Calculated properties

BaSb2O6 (P-31m) / r2SCAN meta-GGA / volume 15.8 Å³ per atom [experiment: volume = 15.59 Å³/atom (294 K, diffraction)]
Hg2ZnS3 (P212121) / r2SCAN+rVV10 / volume 23.1 Å³ per atom
Ta4N (P21/c) / r2SCAN meta-GGA / volume 15.5 Å³ per atom
TaVSbTe6 (#11) / r2SCAN+rVV10 / volume 28.0 Å³ per atom